SnPbO2 (P4/nmm, No. 129) by vdW-DF-C09 → formation energy -1.29 eV per atom
VTiO4 (Imm2, No. 44) by RPBE (remark: doubtful: it includes the strain energy of another functional's geometry) → formation energy -2.52 eV per atom
AlGaInN3 (Cm, No. 8) by WC (remark: doubtful: it includes the strain energy of another functional's geometry) → formation energy -0.62 eV per atom
TcN (P6_3/mmc, No. 194) by GGA-PBE → formation energy 0.08 eV per atom
CdZnSe2 (P3m1) by SevenNet-l3i5+D3(BJ) (machine-learned potential) → formation energy -0.58 eV per atom
Fe3Ag3Sb2 (P4mm) by r²SCAN (remark: doubtful: it includes the strain energy of another functional's geometry) → formation energy 0.20 eV per atom
BaCO3 (P6_3/mmc, No. 194) by GGA-PBEsol → formation energy -2.26 eV per atom [experiment: BaCO3 (witherite, Pnma): formation enthalpy = -1216.3 kJ/mol, or -2.5212 eV/atom (298 K)]
ordered In0.5Al0.5Sb (Cm, No. 8) by AM05 → formation energy 0.04 eV per atom
FeZr6Te2 (P-62m, No. 189) by MACE-MPA-0 (machine-learned potential) → formation energy -0.54 eV per atom
GaAlSc2N4 (P-1, No. 2), P-1 configuration, 80% heteroatomic pairs by GGA-PBEsol (remark: doubtful: it includes the strain energy of another functional's geometry) → formation energy -1.33 eV per atom
PbHfSi2N4O2 (P1, No. 1) by SevenNet-l3i5+D3(BJ) (machine-learned potential) → formation energy -1.16 eV per atom
CoNi2Sn6 (I4/mmm) by PET-OMat-S (machine-learned potential) → formation energy -0.14 eV per atom
Ti5Ta3Si8 (Pmm2, No. 25) by r²SCAN (remark: doubtful: it includes the strain energy of another functional's geometry) → formation energy -0.41 eV per atom
GeSi2N4 (Imma, No. 74) by MACE-MPA-0+D3(BJ) (machine-learned potential) → formation energy -0.80 eV per atom
ordered PtS0.5Se1.5 (P2_1/m, No. 11) by PBE+D3(BJ) → formation energy -0.40 eV per atom
Sr2NbTiO6 (P4/mmm) by GGA-PBEsol → formation energy -3.12 eV per atom
L12 FePd3 (Pm-3m, No. 221) by GGA-PBE → formation energy -0.10 eV per atom [experiment: formation enthalpy = -63.99 kJ/mol, or -0.1658 eV/atom (high-temperature direct synthesis calorimetry)]
Ni3Pt2PdSi6 (P4mm, No. 99) by GGA-PBEsol → formation energy -0.56 eV per atom
Ga4I7 (R-3m, No. 166) by PET-OMAD-S (machine-learned potential) → formation energy -0.46 eV per atom
SnZnN2 (Pm, No. 6) by rev-vdW-DF2 (remark: doubtful: it includes the strain energy of another functional's geometry) → formation energy 0.09 eV per atom
CdP2 (Pa-3) by PET-MAD-S 1.6 (machine-learned potential) → formation energy 0.16 eV per atom
Ag2YP2 (I4/mmm, No. 139) by GGA-PBEsol → formation energy -0.51 eV per atom
Sr2PdCdO4 (P4/mmm) by SevenNet-0 (machine-learned potential) → formation energy -1.57 eV per atom
BiIrS (Pmn2_1, No. 31) by BLYP (remark: doubtful: it includes the strain energy of another functional's geometry) → formation energy -0.02 eV per atom
TaNbS8 (P422) by DFT-LDA → formation energy -0.87 eV per atom
HfZrNi6 (P-6m2) by rSCAN (remark: doubtful: it includes the strain energy of another functional's geometry) → formation energy -0.48 eV per atom
Ge7C (P-43m, No. 215) by r²SCAN → formation energy 0.31 eV per atom
ordered Bi2S1.5Te1.5 (R3m, No. 160) by MACE-MPA-0+D3(BJ) (machine-learned potential) → formation energy -0.38 eV per atom
AgBaTeF (P4/nmm, No. 129) by r²SCAN (remark: doubtful: it includes the strain energy of another functional's geometry) → formation energy -2.16 eV per atom
InSr2SbS6 (Pmm2, No. 25) by GGA-PBEsol → formation energy -0.95 eV per atom
Ca2Si (P6_3/mmc, No. 194) by GGA-PBE → formation energy -0.47 eV per atom [experiment: Ca2Si (Pnma): formation enthalpy = -168 kJ/mol (powder, 298 K, Knudsen effusion mass spectrometry and microbalance)]
ZnS (P63mc), started as P63mc (form 1) by r²SCAN → formation energy -0.98 eV per atom [experiment: ZnS (sphalerite, F-43m): formation enthalpy = -206 kJ/mol (298 K)]